formula; space group; system; lab value; method; volume per atom [A^3/atom]
MgAl2O4 spinel; Fd-3m; -1% biaxial strain in the (110) plane; unstrained MgAl2O4 (Fd-3m): volume = 9.42 Å³/atom (diffraction); r²SCAN; 9.3